{"compound": "CGe₄Si₅", "space_group": "R3m", "system": "uniaxial strain ε = -1% along [0001]", "method": "GFN1-xTB (tight binding)", "density of states within about 0.2 eV of the Fermi level [states/eV per atom]": 0.059, "energy relative to the unstrained cell [meV/atom]": 0.947, "uniaxial stress, positive in tension [GPa]": -1.512}
{"compound": "Na2NbSbO6", "space_group": "R-3", "system": "R-3 order with 0% unlike pairs", "method": "GGA-PBE", "energy relative to the R3 order [meV/atom]": -41.90}
{"compound": "FPSbTl", "space_group": "R3m", "system": "uniaxial strain ε = -1.5% along [1-100]", "method": "DFT-LDA", "remark": "doubtful: it relaxed to a cell whose proportions differ from the given one's by over 8%", "calculated band gap [eV]": 0.0}
{"compound": "rutile HfO2", "space_group": "P42/mnm", "method": "r²SCAN", "shear modulus (Hill average) [GPa]": 112.0, "Young's modulus (Hill average) [GPa]": 290.0, "elastic constant C11 [GPa]": 294.6, "elastic constant C12 [GPa]": 208.1, "elastic constant C13 [GPa]": 160.6, "measured": "HfO2 (P21/c): shear modulus = 109.2 GPa (powder, sonic resonance at room temperature); HfO2 (monoclinic, P21/c): Young's modulus = 240 GPa (298 K)"}
{"compound": "N₇Ti₄Zr₃", "space_group": "R3m", "system": "ε = +3% along [0001], all other strain components zero", "method": "MACE-MPA-0 (machine-learned potential)", "energy relative to the unstrained cell [meV/atom]": 12.13, "uniaxial stress, positive in tension [GPa]": 11.74}
{"compound": "AlGa₃Sb₄", "space_group": "P3m1", "method": "r2SCAN0", "calculated smallest direct gap [eV]": 1.498}
{"compound": "perovskite F₃KMg", "space_group": "Pm-3m", "system": "ε = +3% along [110], all other strain components zero", "method": "PBE+D4", "energy relative to the unstrained cell [meV/atom]": 4.401, "uniaxial stress, positive in tension [GPa]": 3.402}
{"compound": "Sc6Se2Te7", "space_group": "C2/m", "method": "PET-OMat-S+D3(BJ) (machine-learned potential)", "formation energy [eV per atom]": -1.3}